UO2(OH)2 (Pbca): calculated and measured properties

Volume
- calculated, r²SCAN+rVV10: 12.2 Å³/atom
- experiment: 12.59 Å³/atom (diffraction)

Formation energy
- calculated, r²SCAN+rVV10: -2.305 eV/atom
- experiment: -1533.9 kJ/mol, or -2.2711 eV/atom (formation enthalpy, β, 298.15 K)

Density
- calculated, r²SCAN+rVV10: 5.91 g/cm³
- experiment: 6.71 g/cm³ (α, X-ray density, X-ray powder diffraction)
- experiment: 5.73 g/cm³ (β)
- experiment: 5.67 g/cm³ (β)